Calculated properties

Compound; Space group; Case; Method; Remark; Result; measured
ceria (CeO2); -; shear strain of +4.5% between the [001] and [110] directions; PBEsol+D4; -; "lowest zone-center optical phonon frequency (negative if imaginary) 274.1 cm-1; average high-frequency dielectric constant 7.690; isotropically averaged refractive index n(λ → ∞) 2.773"; "unstrained CeO2 (Fm-3m): electronic permittivity 5.31 (single crystal, transmissivity and reflectivity); unstrained CeO2 (fluorite, Fm-3m): refractive index 2.1 (visible)"
SrCd2PbTeSe3; Pm; -; HSE06; -; theoretical minimum direct band gap 2.166 eV; -
wolframite-type NbScO4; -; (001) biaxial strain, ε_∥ = +3%, ε_⊥ = 0; r2SCAN0; -; theoretical energy gap 6.07 eV; unstrained NbScO4 (monoclinic wolframite-type, P2/c): band gap 4.8 eV (powder, UV-vis diffuse reflectance)
B3N2P; I-4m2; at 12 GPa; GFN1-xTB (tight binding); -; theoretical minimum direct band gap 4.011 eV; -
orthorhombic GaSc2YN4; Pmm2, #25; -; PET-OMAD-S (machine-learned potential); -; ΔH_f -1.35 eV/atom; -
BaBiO2I; Cmcm; -; r²SCAN; -; mean atomic volume 25.6 Å3/atom; volume 24.69 Å³/atom (diffraction)
tetragonal Zn5S2Te3; I-4m2, #119; -; HSE06; -; "theoretical minimum direct band gap 2.140 eV; direction-averaged hole mass m_h (harmonic mean) 0.312 m0"; -
rhombohedral Mo2N; R-3m, #166; P = 4 GPa; HISS; -; lowest zone-center optical phonon frequency (negative if imaginary) 127.3 cm-1; -
orthorhombic HfPSe; Immm, #71; -; optPBE-vdW; -; density of states within about 0.2 eV of the Fermi energy 0.185 states/eV per atom; -
cubic RbCsO; F-43m, #216; -; HSE06; -; mean atomic volume 28.6 Å3/atom; -
cubic NiZnScY; F-43m, #216; -; SevenNet-l3i5 (machine-learned potential); -; bulk modulus B_0 77 GPa; -
orthorhombic CuKS; Cmcm, #63; -; PBEsol; -; bulk modulus B_0 48 GPa; -
tetragonal SnSi3O8; P-4, #81; -; rigid-ion Morse (force field); doubtful; lowest zone-center optical phonon frequency (negative if imaginary) -58.29 cm-1; -
tetragonal Pb2PdLaSi; I4mm, #107; -; PET-MAD-S 1.6 (machine-learned potential); -; ΔH_f -0.48 eV/atom; -
tetragonal Co2SrGeP; I4mm, #107; -; PBEsol; -; "basal-plane ρλ 14.73 10⁻¹⁶ Ω m²; ρλ product along [001] 17.60 10⁻¹⁶ Ω m²; Poisson's ratio (Voigt–Reuss–Hill average) 0.249; longitudinal acoustic velocity (polycrystalline average) 4.814 km/s; speed of sound (shear waves, polycrystal) 2.781 km/s; Debye temperature derived from elastic moduli 360.7 K"; -
Mg2CdZnO4; P-4m2; -0.5% uniaxial strain along [001]; PBEsol; -; "strain energy 0.048 meV/atom; σ_uniaxial (tensile > 0) -0.212 GPa"; -